Calculated properties

| compound | space group | functional | bulk modulus [GPa] | experimental value |
|---|---|---|---|---|
| hexagonal Zr6Ga2B | P-62m, No. 189 | r²SCAN | 114 | - |
| orthorhombic MnAl5 | Pmma, No. 51 | r²SCAN | 86 | - |
| orthorhombic ZnNiRhO4 | Imma, No. 74 | r2SCAN+U | 182 | - |
| cubic Mg2SiO4 (magnesium orthosilicate) | Fd-3m, No. 227 | r²SCAN | 191 | bulk modulus = 184 GPa (single crystal, single-crystal X-ray compression) |
| monoclinic La3NiPt | P21/m, No. 11 | r²SCAN | 42 | - |
| monoclinic Sr8NiAu2 | C2/m, No. 12 | r²SCAN | 21 | - |
| triclinic C5H12Cl2N4OZn | P-1, No. 2 | r2SCAN+rVV10 | 12 | - |
| Ba6Ag2Zn | Fmmm | r2SCAN+rVV10 | 17 | - |
| monoclinic Gd5Ru2O12 | C2/m, No. 12 | r²SCAN | 162 | - |
| tetragonal Ti2MnPt2CuAl2 | P-4m2, No. 115 | r²SCAN | 160 | - |
| tetragonal La5Cu2Ge | I4/mcm, No. 140 | r²SCAN | 45 | - |
| orthorhombic CrFeB2 | Amm2, No. 38 | r²SCAN | 284 | - |
| cubic ordered Zr0.5Ti0.5W2 | F-43m, No. 216 | r²SCAN | 224 | - |
| Sc6C2ON2 | C2/m | r²SCAN | 154 | - |
| monoclinic BaZnFeF7 | P21/c, No. 14 | r2SCAN+U | 65 | - |
| Mg3Cu2Ga4 | C2/m | r²SCAN | 70 | - |
| BaSr3O4 | Pm-3m | r²SCAN | 88 | - |
| cubic Sc3TlB | Pm-3m, No. 221 | r²SCAN | 82 | - |
| tetragonal ordered TaW0.5Mo0.5 | P4/mmm, No. 123 | r²SCAN | 249 | - |
| orthorhombic CeNiSnH | Pnma, No. 62 | r²SCAN | 79 | - |
| LaAg12 | I4/mmm | r²SCAN | 91 | - |
| monoclinic Sn5TeSe5 | C2/m, No. 12 | r2SCAN+rVV10 | 41 | - |
| tetragonal Zr4Co4Ge7 | I4/mmm, No. 139 | r²SCAN | 152 | - |
| cubic LaFeGa3 | Pm-3m, No. 221 | r²SCAN | 78 | - |